When NbGe2 in I4/mmm (-1.5% biaxial strain in the (001) plane) is calculated with DFT-HSE06, the density of electronic states g(E) within roughly 0.2 eV on either side of the Fermi level is 0.241 states/eV per atom, the mean magnitude of the group velocity on the Fermi surface is 8.472 10⁵ m/s, the strain energy E<sub>s</sub> is 8.621 meV atom⁻¹ and the mean biaxial stress (tension positive) is -5.489 GPa. When SrCuSF in P4/nmm is calculated with DFT-HSE06, the computed energy band gap is 2.84 eV. In experiments on it, the band gap is 3.1 eV. We ran DFT-PBEsol on ordered YSc<sub>0.5</sub>Ga<sub>0.5</sub>N<sub>2</sub> in C2/m and found that its E<sub>f</sub> is -1.41 eV atom⁻¹. We ran DFT (LDA) on Pt<sub>4</sub>AgPdGe<sub>2</sub> (platinum silver palladium germanide) in Cm and found that its computed energy band gap is 0.00 eV.